Task: estimate the HSE06 result for molysite (FeCl3) (R-3).
Answer: computed energy gap 2.86 eV

Experimentally, BaSe3 (P-421m) has a band gap of 1.6 eV (powder, optical absorption edge).
Q: What does HSE06 give for BaSe<sub>3</sub> (Pc, No. 7)?
A: The computed energy gap is 1.51 eV.

Task: estimate the r2SCAN+rVV10 result for AuRhBa<sub>2</sub>As<sub>2</sub> (P-6m2, No. 187).
Answer: computed energy gap 0.00 eV

Task: estimate the HSE06 result for RuPaNi<sub>2</sub>O<sub>8</sub> (Cmmm, No. 65).
Answer: computed energy gap 0.06 eV

Q: What does HSE06 give for PbB<sub>5</sub>O<sub>7</sub>F<sub>3</sub> (Cmc2<sub>1</sub>, No. 36)?
A: The computed energy gap is 7.18 eV.

Q: What does r2SCAN+rVV10 give for Cs2LiBi (Cmcm)?
A: The computed energy gap is 0.99 eV.

Task: estimate the r2SCAN result for MnNdB<sub>4</sub> (Pbam, No. 55) (remark: 4f levels left out).
Answer: computed energy gap 0.00 eV

Task: estimate the HSE06 result for Na2BiInBr6 (R3).
Answer: computed energy gap 2.95 eV

Task: estimate the HSE06 result for RhTe (P63/mmc).
Answer: computed energy gap 0.00 eV

Q: What does HSE06 give for Ag<sub>3</sub>ClF<sub>2</sub> (Pmmn, No. 59)?
A: The computed energy gap is 1.54 eV.

Task: estimate the r2SCAN result for Cr<sub>4</sub>Rb<sub>2</sub>O<sub>13</sub> (P2<sub>1</sub>/c, No. 14).
Answer: computed energy gap 2.12 eV

Q: What does HSE06 give for Mn(H2PO2)2 (R-3, no. 148)?
A: The computed energy gap is 5.20 eV.